{"formula": "forsterite (Mg₂SiO₄)", "xc": "DFT (PBEsol)", "energy of formation [eV per atom]": -2.93, "measured": "formation enthalpy = -2173 kJ/mol, or -3.2174 eV/atom (forsterite, 298.15 K)"}
{"formula": "L10 MnNi", "sg": "P4/mmm", "xc": "DFT (PBE)", "remark": "doubtful: the run may have ended in a false, metastable or unconverged electronic or spin state", "lattice constant a [Å]": 2.545, "lattice constant c [Å]": 3.602, "density [g/cm³]": 8.090, "mean distance to the nearest neighbour [Å]": 2.545, "shortest distance from Mn to its first shell of neighbours [Å]": 2.545, "longest distance from Mn to its first shell of neighbours [Å]": 2.546, "measured": "a = 2.6, c = 3.55 Å (L1_0, small primitive tetragonal cell)"}
{"formula": "cubic BeCl₂", "sg": "Fm3̄m", "xc": "DFT-LDA", "energy relative to the Ibam structure [meV/atom]": 983.3}
{"formula": "monoclinic Ge₅HfN₈", "sg": "Pm", "xc": "rev-vdW-DF2", "mean electron mass [electron masses]": 0.26}
{"formula": "rocksalt CaS", "case": "uniaxial ε_[001] = +2%, ε_⊥ = 0", "xc": "DFT (PBEsol)", "remark": "doubtful: it includes the strain energy of another functional's geometry", "energy relative to the unstrained cell [meV/atom]": 10.22}
{"formula": "Pb2SiGe3", "sg": "Cm", "case": "+2.4% uniaxial strain along [001]", "xc": "DFT-LDA", "volume [Å³ per atom]": 26.4}
{"formula": "tetragonal PbHfO₃", "sg": "P4mm", "xc": "DFT-LDA", "energy relative to the Pm-3m structure [meV/atom]": -26.67}
{"formula": "tetragonal Zr₂N₂O", "sg": "I4/mmm", "xc": "DFT (PBE)", "elastic Debye temperature [K]": 391.5}
{"formula": "cubic K₂AuPCl₆", "sg": "Fm3̄m", "xc": "PET-OMat-S (machine-learned potential)", "remark": "without LO-TO splitting", "top optical phonon [cm⁻¹]": 236}
{"formula": "rhombohedral AlGaMgO₄", "sg": "R3m", "xc": "LAK", "calculated band gap [eV]": 3.94}
{"formula": "ScBiSb2S6", "case": "sheet", "xc": "HSE06 hybrid DFT", "calculated band gap [eV]": 1.71}
{"formula": "monoclinic CrMn₂S₃", "sg": "C2/m", "xc": "DFT (PBEsol)", "net moment [μB per atom]": 0.11}
{"formula": "monoclinic HfNbTi₂O₈", "sg": "Pm", "case": "strained +3.6% in shear between [100] and [010]", "xc": "RPBE", "net moment [μB per atom]": 0.06}
{"formula": "trigonal ordered AlAs₀.₅Sb₀.₅", "sg": "P3m1", "xc": "revPBE", "calculated smallest direct gap [eV]": 0.289}
{"formula": "cubic CaSi₂", "sg": "P4₁32", "xc": "DFT (PBEsol)", "energy of formation [eV per atom]": -0.38, "measured": "CaSi2 (R-3m): formation enthalpy = -113 kJ/mol (give or take 0.017, at 298 K, from vapour pressures by Knudsen effusion)"}
{"formula": "cubic Te", "sg": "Pm3̄m", "case": "-0.75% (110) biaxial strain", "xc": "MACE-MPA-0 (machine-learned potential)", "volume [Å³ per atom]": 32.4, "measured": "unstrained Te (P3221): volume = 33.77 Å³/atom (diffraction)"}
{"formula": "LiMgPdSn-type CrFeCoGa", "xc": "DFT-LDA", "remark": "doubtful: the cells may be in different spin or electronic states, so their differences needn't come from the stated change", "net moment [μB per atom]": 0.44, "measured": "saturation moment per atom = 0.5175 μB (cubic quaternary Heusler, LiMgPdSn type, 8 K, magnetisation isotherm)"}
{"formula": "trigonal Gd₂O₃", "sg": "P3̄m1", "case": "in the unit cell of La₂O₃", "xc": "DFT (PBE)", "remark": "doubtful", "lowest optical phonon at the zone centre (negative if imaginary) [cm⁻¹]": -48.48}
{"formula": "RuSi2", "sg": "Fm-3m", "case": "on the lattice of NiSi2", "xc": "PET-OMat-S (machine-learned potential)", "bulk modulus [GPa]": 281}
{"formula": "trigonal Sc₂Ga₃AlN₆", "sg": "P3m1", "xc": "DFT (PBEsol)", "calculated smallest direct gap [eV]": 1.790}
{"formula": "tetragonal PbMn₂GeO₆", "sg": "P4mm", "xc": "r2SCAN meta-GGA", "remark": "doubtful: it includes the strain energy of another functional's geometry", "energy of formation [eV per atom]": -1.56}
{"formula": "orthorhombic VW₃", "sg": "Cmmm", "case": "+2.4% (010) biaxial strain", "xc": "optB88-vdW", "volume [Å³ per atom]": 15.9}
{"formula": "HT-LiCoO₂", "case": "-1.5% (112̄0) biaxial strain", "xc": "PET-MAD-S 1.6 (machine-learned potential)", "volume [Å³ per atom]": 7.8, "measured": "unstrained LiCoO2 (R-3m): volume = 8.04 Å³/atom (298 K, diffraction)"}
{"formula": "rhombohedral MgZn₄S₄Se", "sg": "R3m", "case": "uniaxial strain ε = +0.75% along [11̄00]", "xc": "DFT-LDA", "lattice constant a [Å]": 3.843, "lattice constant c [Å]": 47.02, "density [g/cm³]": 4.106, "mean distance to the nearest neighbour [Å]": 2.321, "shortest distance from Zn to its first shell of neighbours [Å]": 2.296, "longest distance from Zn to its first shell of neighbours [Å]": 2.411}